Calculated properties

1. Al3Ga3In2N8 [No. 8], [001] axis strained uniaxially by +1%: GGA-PBE lattice constant a 21.93 Å, lattice parameter b 3.253 Å, c 5.754 Å, density 5.289 g/cm3, mean nearest-neighbour (NN) spacing 1.950 Å, shortest In–neighbor distance in the first coordination shell 2.107 Å
2. ScAlO3 perovskite [Pnma], -0.75% biaxial strain in the (010) plane: GGA-PBEsol lattice constant a 5.187 Å, lattice parameter b 7.261 Å, c 4.888 Å, density 4.327 g/cm3, mean nearest-neighbour (NN) spacing 1.920 Å, shortest O–neighbor distance in the first coordination shell 1.874 Å; vs measured: ScAlO3 (Pnma): a = 5.232, b = 7.205, c = 4.937 Å (283 K, diffraction, on the paper's own axes); unstrained ScAlO3 (perovskite, Pnma): density = 4.28 g/cm³
3. PtCo2Ni [P3m1], -0.8% uniaxial strain along [1-100]: GGA-PBEsol lattice constant a 2.583 Å, c 8.150 Å, density 13.04 g/cm3, mean nearest-neighbour (NN) spacing 2.451 Å, shortest Ni–neighbor distance in the first coordination shell 2.430 Å, distance from nickel to the furthest atom in its first coordination sphere 2.659 Å
4. Ag5Cl4Br [No. 12]: GGA-PBEsol lattice constant a 12.86 Å, lattice parameter b 3.893 Å, c 9.499 Å, density 6.103 g/cm3, mean nearest-neighbour (NN) spacing 2.699 Å, cell angle beta (conventional cell) 119.4 degrees
5. WTiMo2Te8 [Pmm2], -1.5% uniaxial strain along [100]: rev-vdW-DF2 lattice constant a 3.515 Å, lattice parameter b 13.92 Å, c 6.235 Å, density 7.860 g/cm3, mean nearest-neighbour (NN) spacing 2.734 Å, shortest Ti–neighbor distance in the first coordination shell 2.744 Å
6. LuNaO2 [No. 141]: GGA-PBE lattice constant a 4.532 Å, density 7.399 g/cm3, mean nearest-neighbour (NN) spacing 2.237 Å, shortest Lu–neighbor distance in the first coordination shell 2.222 Å, distance from lutetium to the furthest atom in its first coordination sphere 2.284 Å
7. PbHgLa2Si2 [No. 44], [100] axis strained uniaxially by +0.75%: GGA-PBEsol lattice constant a 4.410 Å, lattice parameter b 4.547 Å, c 15.14 Å, density 8.111 g/cm3, mean nearest-neighbour (NN) spacing 2.791 Å, shortest Si–neighbor distance in the first coordination shell 2.476 Å
8. cooperite (PtS), under biaxial strain of +2% in the (001) plane: GGA-PBEsol lattice constant a 3.544 Å, c 5.967 Å, density 10.07 g/cm3, mean nearest-neighbour (NN) spacing 2.316 Å, shortest Pt–neighbor distance in the first coordination shell 2.316 Å, distance from platinum to the furthest atom in its first coordination sphere 2.316 Å; vs measured: unstrained PtS (P42/mmc): density = 10.04 g/cm³ (300 K); unstrained PtS (cooperite, P42/mmc): a = 3.47, c = 6.12 Å
9. 8H-ZnS [No. 186]: GGA-PBEsol lattice constant a 3.789 Å, c 24.79 Å, density 4.200 g/cm3, mean nearest-neighbour (NN) spacing 2.321 Å; vs measured: a = 3.82, c = 24.96 Å (8H); ZnS (phase not stated): density = 4 g/cm³ (pigment)
10. HgCdMg2Te4 [No. 8]: GGA-PBEsol lattice constant a 15.20 Å, lattice parameter b 4.595 Å, c 7.899 Å, density 5.335 g/cm3, mean nearest-neighbour (NN) spacing 2.793 Å, cell angle beta (conventional cell) 100.2 degrees
11. GeBiSbTe4 [No. 160], under biaxial strain of -0.5% in the (0001) plane: rev-vdW-DF2 lattice constant a 4.299 Å, c 41.58 Å, density 6.841 g/cm3, mean nearest-neighbour (NN) spacing 3.018 Å, shortest Bi–neighbor distance in the first coordination shell 3.087 Å, distance from bismuth to the furthest atom in its first coordination sphere 3.219 Å
12. NbWS4 [P-6m2]: PBE+D3(BJ) lattice constant a 3.224 Å, c 11.99 Å, density 6.230 g/cm3, mean nearest-neighbour (NN) spacing 2.435 Å, shortest Nb–neighbor distance in the first coordination shell 2.449 Å, distance from niobium to the furthest atom in its first coordination sphere 2.449 Å
13. PbMgS2 [No. 123]: GGA-PBE lattice constant a 4.034 Å, c 5.696 Å, density 5.297 g/cm3, mean nearest-neighbour (NN) spacing 2.848 Å
14. RuMoSr2Ba2O8 [No. 38]: GGA-PBE lattice constant a 5.594 Å, lattice parameter b 5.598 Å, c 13.28 Å, density 6.187 g/cm3, mean nearest-neighbour (NN) spacing 2.175 Å, shortest Mo–neighbor distance in the first coordination shell 1.931 Å
15. Al2PBr [No. 187], at p = 2 GPa: rev-vdW-DF2 lattice constant a 3.744 Å, c 16.11 Å, density 2.800 g/cm3, mean nearest-neighbour (NN) spacing 2.409 Å, shortest Br–neighbor distance in the first coordination shell 2.372 Å, distance from bromine to the furthest atom in its first coordination sphere 2.372 Å
16. corundum-type V2O3 [R-3c], spins ferromagnetic: GGA-PBE lattice constant a 4.859 Å, c 14.33 Å, density 5.096 g/cm3, mean nearest-neighbour (NN) spacing 1.972 Å; vs measured: V2O3 (corundum, R-3c): density = 4.87 g/cm³ (given as specific gravity); V2O3 (α-Al2O3 type, R-3c): a = 4.933, c = 13.94 Å
17. RhCo [P-6m2], +0.5% biaxial strain in the (11-20) plane: GGA-PBEsol lattice constant a 2.627 Å, c 4.161 Å, density 10.85 g/cm3, mean nearest-neighbour (NN) spacing 2.573 Å, shortest Rh–neighbor distance in the first coordination shell 2.573 Å, distance from rhodium to the furthest atom in its first coordination sphere 2.627 Å
18. WMoN2 [P63/mmc], +2% uniaxial strain along [1-100]: GGA-PBEsol lattice constant a 2.867 Å, c 11.37 Å, density 12.80 g/cm3, mean nearest-neighbour (NN) spacing 2.158 Å, shortest W–neighbor distance in the first coordination shell 2.196 Å, distance from tungsten to the furthest atom in its first coordination sphere 2.200 Å
19. Cu2La [No. 191]: r²SCAN lattice constant a 4.305 Å, c 3.851 Å, density 7.147 g/cm3, mean nearest-neighbour (NN) spacing 2.705 Å; vs measured: a = 4.345, c = 3.819 Å (diffraction)
20. AgCu2Sn [Amm2], +2% biaxial strain in the (100) plane: GGA-PBEsol lattice constant a 4.283 Å, lattice parameter b 5.777 Å, c 10.16 Å, density 9.347 g/cm3, mean nearest-neighbour (NN) spacing 2.673 Å, shortest Ag–neighbor distance in the first coordination shell 2.688 Å
21. Sn2Ni4As2O13 [No. 44]: PBE+U lattice constant a 6.881 Å, lattice parameter b 7.004 Å, c 9.827 Å
22. Cr2CdSr2O7 [No. 15]: PBE+U lattice constant a 8.659 Å, lattice parameter b 10.90 Å, c 9.013 Å, cell angle beta (conventional cell) 112.7 degrees
23. Cu2Ni2Co [No. 166], under biaxial strain of -1% in the (0001) plane: GGA-PBEsol lattice constant a 2.447 Å, c 30.62 Å, density 9.521 g/cm3, mean nearest-neighbour (NN) spacing 2.440 Å, shortest Cu–neighbor distance in the first coordination shell 2.447 Å, distance from copper to the furthest atom in its first coordination sphere 2.533 Å
24. MoWNb [No. 156]: GGA-PBEsol lattice constant a 4.491 Å, c 2.761 Å, density 12.83 g/cm3, mean nearest-neighbour (NN) spacing 2.745 Å
25. WReO6 [P4/mmm], +1.5% biaxial strain in the (001) plane: GGA-PBE lattice constant a 5.454 Å, c 3.790 Å, density 6.863 g/cm3, mean nearest-neighbour (NN) spacing 1.901 Å, shortest W–neighbor distance in the first coordination shell 1.895 Å, distance from tungsten to the furthest atom in its first coordination sphere 1.951 Å
26. orthorhombic PtSi: GGA-PBE lattice constant a 5.657 Å, lattice parameter b 3.629 Å, c 5.995 Å, density 12.04 g/cm3, mean nearest-neighbour (NN) spacing 2.438 Å, minimum distance from Pt to any other atom 2.438 Å; vs measured: a = 5.93 Å (oP8, on the paper's own axes), density = 12.4 g/cm³ (orthorhombic, 298 K)
27. BVO4 [I-4], at 4 GPa: r²SCAN lattice constant a 4.427 Å, c 7.217 Å, density 2.953 g/cm3, mean nearest-neighbour (NN) spacing 1.502 Å, shortest V–neighbor distance in the first coordination shell 1.707 Å, distance from vanadium to the furthest atom in its first coordination sphere 1.707 Å
28. Mo4SSeTe6 [Pm]: rev-vdW-DF2 lattice constant a 5.977 Å, lattice parameter b 3.457 Å, c 13.87 Å, density 7.305 g/cm3, mean nearest-neighbour (NN) spacing 2.605 Å, cell angle beta (conventional cell) 90.03 degrees
29. ScGeSbTe4 [No. 119], under biaxial strain of -0.75% in the (001) plane: GGA-PBE lattice constant a 5.988 Å, c 11.93 Å, density 5.819 g/cm3, mean nearest-neighbour (NN) spacing 2.958 Å, shortest Sc–neighbor distance in the first coordination shell 2.908 Å, distance from scandium to the furthest atom in its first coordination sphere 2.994 Å
30. TiHf2GeO8 [No. 3], [001] axis strained uniaxially by +0.75%: r²SCAN lattice constant a 5.426 Å, lattice parameter b 5.433 Å, c 5.733 Å, density 6.758 g/cm3, mean nearest-neighbour (NN) spacing 1.927 Å, shortest Hf–neighbor distance in the first coordination shell 2.032 Å
31. KAsO2 [No. 57], under biaxial strain of +1% in the (100) plane: GGA-PBEsol lattice constant a 7.131 Å, lattice parameter b 7.462 Å, c 5.472 Å, density 3.331 g/cm3, mean nearest-neighbour (NN) spacing 1.985 Å, shortest As–neighbor distance in the first coordination shell 1.711 Å; vs measured: KAsO2 (Pbcm): a = 7.151, b = 7.48, c = 5.392 Å (crystal structure determination, on the paper's own axes)
32. La2YAl3O9 [P-3m1]: r²SCAN lattice constant a 5.310 Å, c 6.496 Å, density 6.193 g/cm3, mean nearest-neighbour (NN) spacing 2.026 Å